Sr3CoMnO6 in R-3c | PBE+U | net magnetic moment: 0.36 μB per atom
AgNi2Al intermetallic in No. 216, under 3 GPa | GGA-PBE | volume: 13.0 Å³ per atom
ordered Cd0.6Zn0.4O in No. 166 | GGA-PBE | formation energy: -1.08 eV per atom
lead iridium arsenide (PbIrAs2) in No. 160, under 4 GPa | GGA-PBEsol | density of states within about 0.2 eV of the Fermi level: 0.469 states/eV per atom | mean Fermi velocity: 5.512 10⁵ m/s
ordered GeS0.25Se0.25Te0.5 in No. 6, -0.8% biaxial strain parallel to (001) | r²SCAN+rVV10 | longest distance from Te to its first shell of neighbours: 2.756 Å
ordered Cd0.5Zn0.5S0.875Se0.125 in No. 156 | GGA-PBE | formation energy: -0.70 eV per atom
ScInN2 in Pmmn | PW91 (remark: doubtful: it includes the strain energy of another functional's geometry) | formation energy: -1.04 eV per atom
YRu3GaBi intermetallic in No. 187 | GGA-PBEsol | formation energy: -0.02 eV per atom
CrFe3Tl2Se4 in P-4m2 | rev-vdW-DF2 | formation energy: -0.19 eV per atom
Ba2GaTaO6 in P4/mmm | GGA-PBE (remark: doubtful) | mean electron effective mass: 0.44 electron masses
Ag3SBr in R32 | DFT-LDA | volume: 21.4 Å³ per atom
LuPO4 in No. 180 | GGA-PBEsol | volume: 13.6 Å³ per atom [observed: LuPO4 (I41/amd): volume 11.44 Å³/atom (298 K, diffraction)]
ordered Mg0.5Zn0.5O in No. 156, uniaxial strain ∥ [0001]: +3%, transverse dimensions constant | GGA-PBEsol | energy relative to the unstrained cell: 5.502 meV/atom | uniaxial stress, positive in tension: 5.301 GPa
nickel sulfide (NiS) in No. 216 | GGA-PBE | density of states within about 0.4 eV of the Fermi level: 1.046 states/eV per atom | highest zone-centre vibration of the computed cell: 332.2 cm⁻¹
orthorhombic ZnGeN2, -1.5% biaxial strain parallel to (001) | revPBE | calculated smallest direct gap: 2.015 eV [observed: unstrained ZnGeN2 (beta-NaFeO2-type orthorhombic, Pna21): band gap 3.4 eV (powder, UV-vis diffuse reflectance)]
GeCSi2O8 in C2 | PBE0@PBE | calculated band gap: 7.57 eV
manganese cobalt boride (MnCoB4) in No. 25, (001) in-plane biaxial strain of +2.4%, no out-of-plane cell relaxation | GGA-PBE | density of states within about 0.2 eV of the Fermi level: 0.272 states/eV per atom
HTiS2 in No. 63 | PET-OMat-S (machine-learned potential) | volume: 15.3 Å³ per atom
Co2NiCu intermetallic in No. 25 | EAM (force field) | volume: 11.3 Å³ per atom
SnGeRhVTe6, sheet, +4.8% biaxial strain in its plane | GGA-PBE | mean distance to the nearest neighbour: 2.703 Å | height between the outermost atoms: 3.177 Å | shortest distance from Te to its first shell of neighbours: 2.697 Å | longest distance from Te to its first shell of neighbours: 2.888 Å
Cs2LiSbCl6 in P4/mmm | PET-OMat-S (machine-learned potential) (remark: without LO-TO splitting) | highest zone-center phonon frequency: 252 cm⁻¹
tantalum vanadium molybdenum oxide (TaVMoO8) in No. 8, (100) in-plane biaxial strain of -4.5%, no out-of-plane cell relaxation | r²SCAN | mean electron effective mass: 1.16 electron masses
C in No. 206 | r²SCAN | hole mass (harmonic mean over directions): 0.452 m_e [observed: C (diamond, Fd-3m): hole mass 0.75 m_e (298 K)]
delta′-NbN in P63/mmc, started as P63/mmc | PET-MAD-S 1.6 (machine-learned potential) | shear modulus (Hill average): 180.2 GPa | Young's modulus (Hill average): 431.9 GPa | elastic constant C11: 480.4 GPa | elastic constant C12: 168.6 GPa | elastic constant C13: 64.70 GPa | elastic constant C33: 589.6 GPa [observed: NbN (hexagonal epsilon, P63/mmc): shear modulus 201 GPa (ceramic, 300 K, ultrasonic measurements); NbN (ε, hexagonal, P63/mmc): Young's modulus 480 GPa]